First-principles data

[r2SCAN+D3(BJ)] monoclinic tellurium(IV) oxide (TeO2) (C2/c, #15): average volume per atom = 15.3 Å^3/atom; vs experiment: TeO2 (P41212): volume = 14.66 Å³/atom (diffraction)
[GGA-PBEsol] scheelite-type lutetium vanadate (I4_1/a, #88): median energy of optical excitations = 6.589 eV